Crystal & Space group & experimental value & Functional & Birefringence & Refractive index \\
\hline
Zn2CdO3 & Cc, no. 9 & - & B3LYP, of the electrons alone, at long wavelengths & 0.011 & 2.049 \\
CaWO4 & I41/a & size of the birefringence 0.016 (scheelite, single crystal, at 589 nm), refractive index 1.94 (at 420 nm) & r²SCAN+U, of the electrons alone, at long wavelengths & 0.012 & 1.898 \\
sarcopside Fe3P2O8 & P21/c, no. 14 & refractive index 1.73 (sarcopside, at 589 nm, greatest principal value, natural mineral) & HSE06, on the structure from r²SCAN+U, of the electrons alone, at long wavelengths & 0.068 & 1.734 \\
Aurivillius-phase W2Bi2O9 & Pbcn, no. 60 & - & r²SCANh, of the electrons alone, at long wavelengths & 0.109 & 2.295 \\
CrNa2RbO4 & I-42m, no. 121 & - & HSE06, on the structure from r²SCAN+U, of the electrons alone, at long wavelengths & 0.008 & 1.660 \\
ZnLi2SiO4 & Pmn21, no. 31 & - & r²SCAN, of the electrons alone, at long wavelengths & 0.067 & 1.692 \\
Ca3Ge2P4 & P21/c, no. 14 & - & r²SCAN, of the electrons alone, at long wavelengths & 0.212 & 3.043 \\
GaScZnO4 & R3m, no. 160 & - & r²SCAN, of the electrons alone, at long wavelengths & 0.030 & 2.010 \\
perovskite RhLaO3 & - & - & r²SCANh, of the electrons alone, at long wavelengths & 0.043 & 2.688 \\
orthorhombic AlYO3 & - & size of the birefringence 0.017 (single crystal, at 589 nm), refractive index 1.938 (at 589 nm) & r²SCAN, of the electrons alone, at long wavelengths & 0.032 & 1.961 \\
Ba2AsCl & R-3m, no. 166 & - & HSEsol, of the electrons alone, at long wavelengths & 0.241 & 2.287 \\
GeSiS4 & I-4, no. 82 & - & r²SCANh, of the electrons alone, at long wavelengths & 0.032 & 2.214 \\
Al5Lu3O12 garnet & - & refractive index 1.84 (garnet, single crystal, at 633 nm) & r²SCAN0, of the electrons alone, at long wavelengths & 0.000 & 1.789 \\
FeNi2SbO6 & R3, no. 146 & - & HSE06, on the structure from r²SCAN+U, of the electrons alone, at long wavelengths & 0.079 & 2.167 \\
gamma-Ge3N4 & Fd-3m, no. 227 & refractive index 2.4 (Brillouin scattering combined with laser ultrasonics) & r²SCAN, of the electrons alone, at long wavelengths & 0.000 & 2.512 \\
tetragonal BaO2 & I4/mmm & refractive index 1.775 (at 589 nm, middle principal value) & r²SCAN, of the electrons alone, at long wavelengths & 0.070 & 1.832 \\